First-principles data

crystal	space group	expt.	theory	equilibrium volume V_0 from a machine-learned potential [Å3/atom]	MLIP formation energy [eV/atom]	energy relative to competing phases (MLIP) [meV atom⁻¹]
BLuNi₂	Pnma, No. 62	-	the learned potential PET-OMATPES, at its own relaxed structure and not DFT's	12.05	-0.484	114
CuScO2	P2/c	CuScO2 (P63/mmc): volume 12.78 Å³/atom (11 K, diffraction)	the learned potential PET-MAD, at its own relaxed structure and not DFT's	12.18	-2.631	46
As₂O₂S	Pmn2₁, No. 31	-	the learned potential PET-MAD, at its own relaxed structure and not DFT's	20.42	-0.885	59